{"compound": "B-Nb2O5", "system": "vanadium on the Nb site, 1 of 8 replaced", "method": "GW (G₀W₀@r2SCAN)", "calculated largest eigenvalue gap in the neighborhood of the Fermi level [eV]": 3.970, "calculated energy separation between the highest filled and lowest empty states [eV]": 3.970, "measured": "undoped Nb2O5 (orthorhombic, Pbam): band gap 3.5 eV"}
{"compound": "InGa7N8", "space_group": "Pm", "system": "Al(Ga) (site 2 of 7), 1 of 14 replaced", "method": "DFT-r2SCAN", "calculated largest eigenvalue gap in the neighborhood of the Fermi level [eV]": 1.812, "calculated energy separation between the highest filled and lowest empty states [eV]": 1.812}
{"compound": "Na2AgTlF6", "space_group": "R3", "system": "Vac(Na)^× (site 2 of 2), supercell of 30 atoms", "method": "DFT-PBEsol", "calculated largest eigenvalue gap in the neighborhood of the Fermi level [eV]": 1.703, "calculated energy separation between the highest filled and lowest empty states [eV]": 0.000}
{"compound": "Ti3Si4C7", "space_group": "R3m", "system": "Al(Si) (site 4 of 4), 25% Al substitution", "method": "DFT-r2SCAN", "calculated largest eigenvalue gap in the neighborhood of the Fermi level [eV]": 0.246, "calculated energy separation between the highest filled and lowest empty states [eV]": 0.000}
{"compound": "α-UO3", "space_group": "P-3m1", "system": "Cl(O) (2-fold site), 1 of 27 replaced", "method": "DFT-PBEsol", "remark": "doubtful: the cells may differ in a second way, such as a distortion that only some of them made, so their differences needn't come from the stated change", "calculated largest eigenvalue gap in the neighborhood of the Fermi level [eV]": 1.605, "calculated energy separation between the highest filled and lowest empty states [eV]": 0.000, "measured": "UO3 (P-3m1): band gap 2.26 eV (film, UV-vis spectroscopy)"}
{"compound": "W2SeTe3", "space_group": "P-3m1", "system": "H(i)^×, supercell of 48 atoms", "method": "DFT-HSE06", "calculated largest eigenvalue gap in the neighborhood of the Fermi level [eV]": 0.451, "calculated energy separation between the highest filled and lowest empty states [eV]": 0.000}
{"compound": "rhombohedral perovskite BiAlO3", "system": "Se(Bi), 1 of 8 replaced", "method": "DFT-HSE06", "calculated largest eigenvalue gap in the neighborhood of the Fermi level [eV]": 2.583, "calculated energy separation between the highest filled and lowest empty states [eV]": 0.608, "net spin magnetization integrated over the cell [μB]": 1, "largest atomic spin magnetic moment [μB]": 0.437}
{"compound": "cotunnite-type CaF2", "system": "W(Ca), 1 of 8 replaced", "method": "DFT-HSE06", "calculated largest eigenvalue gap in the neighborhood of the Fermi level [eV]": 5.011, "calculated energy separation between the highest filled and lowest empty states [eV]": 3.204, "net spin magnetization integrated over the cell [μB]": 4, "largest atomic spin magnetic moment [μB]": 3.012, "measured": "undoped CaF2 (fluorite, Fm-3m): band gap 12.0 eV"}
{"compound": "K2SnHfSe4", "space_group": "P2/m", "system": "Sb(Sn), 1 of 4 replaced", "method": "BEEF-vdW", "calculated largest eigenvalue gap in the neighborhood of the Fermi level [eV]": 0.492, "calculated energy separation between the highest filled and lowest empty states [eV]": 0.000}
{"compound": "monoclinic ZnAs2", "method": "DFT-r2SCAN", "calculated largest eigenvalue gap in the neighborhood of the Fermi level [eV]": 0.509, "calculated energy separation between the highest filled and lowest empty states [eV]": 0.509, "measured": "band gap 1.05 eV (monoclinic, exciton optical spectroscopy)"}
{"compound": "Cd2ZnS2Te", "space_group": "P3m1", "method": "DFT-HSE06", "calculated largest eigenvalue gap in the neighborhood of the Fermi level [eV]": 1.277, "calculated energy separation between the highest filled and lowest empty states [eV]": 1.277}
{"compound": "SrAg6F8", "space_group": "R-3", "system": "neutral Ag vacancy, 30-atom cell", "method": "DFT-HSE06", "calculated largest eigenvalue gap in the neighborhood of the Fermi level [eV]": 1.884, "calculated energy separation between the highest filled and lowest empty states [eV]": 0.235, "net spin magnetization integrated over the cell [μB]": 1, "largest atomic spin magnetic moment [μB]": 0.265}
{"compound": "CaV2O5", "space_group": "P2_1/m", "system": "Br(O) (next to 3 V), 1 of 20 replaced", "method": "DSH", "calculated largest eigenvalue gap in the neighborhood of the Fermi level [eV]": 3.054, "calculated energy separation between the highest filled and lowest empty states [eV]": 3.054, "net spin magnetization integrated over the cell [μB]": 1, "largest atomic spin magnetic moment [μB]": 1.509}
{"compound": "BaB2PbO6", "space_group": "R-3", "method": "r2SCAN0", "calculated largest eigenvalue gap in the neighborhood of the Fermi level [eV]": 4.764, "calculated energy separation between the highest filled and lowest empty states [eV]": 4.764}
{"compound": "tetragonal BaTiO3", "method": "DFT-PBEsol", "calculated largest eigenvalue gap in the neighborhood of the Fermi level [eV]": 1.837, "calculated energy separation between the highest filled and lowest empty states [eV]": 1.837, "measured": "band gap 3.3 eV (n-type)"}
{"compound": "MnCl2Br2", "space_group": "P-1", "method": "CAM-B3LYP", "calculated largest eigenvalue gap in the neighborhood of the Fermi level [eV]": 3.929, "calculated energy separation between the highest filled and lowest empty states [eV]": 3.929, "largest atomic spin magnetic moment [μB]": 3.481}